Computed values

DFT-r2SCAN run on rhombohedral ordered Cs0.5Rb0.5BH4 in R-3m, no. 166 finished: Raman shift of the strongest line from 1500 to 3000 cm⁻¹ = 2333 1/cm, Raman efficiency of the most intense line between 1500 and 3000 cm⁻¹ = 164.6 10⁻⁹ per cm and steradian, combined scattering efficiency of all Raman peaks from 1500 to 3000 cm⁻¹ (longitudinal optical phonons omitted) = 253.1 10⁻⁹ per cm and steradian, integrated intensity of the strongest Raman peak between 1500 and 3000 cm⁻¹ relative to the whole spectrum = 55 %
DFT-r2SCAN run on rhombohedral thallium aluminum oxide TlAlO2 in R32, no. 155 finished: volume per atom = 14.8 Å^3/atom; vs lab value: TlAlO2 (R-3m): volume = 14.90 Å³/atom (diffraction)
r2SCAN+rVV10, for the best-conducting or the mean polarisation run on rhombohedral lithium titanium sulfide Li2Ti3S6 in R-3, no. 148 finished: lowest plasmon energy for the most conductive or the average polarisation = 1.01 eV
DFT-r2SCAN run on Mg6SbPN2 in I-42m finished: net magnetic moment μ = 0.00 μB per atom